DFT results

ZrGeO4 (space group Cmmm), -0.75% biaxial strain in the (001) plane by DFT (PBEsol) => average volume per atom 11.0 Å3/atom [observed: unstrained ZrGeO4 (I41/a): volume 10.41 Å³/atom (diffraction)]
Rb2NaInI2Cl2 (space group P2/m) by r2SCAN+SOC => average volume per atom 38.8 Å3/atom
barium orthoplumbate (space group No. 55) by HSE12 => average volume per atom 17.5 Å3/atom [observed: Ba2PbO4 (I4/mmm): volume 17.53 Å³/atom (diffraction)]
Pb$_5$SSe$_2$Te$_2$ (space group No. 107) by MACE-MPA-0 (machine-learned potential) => average volume per atom 32.2 Å3/atom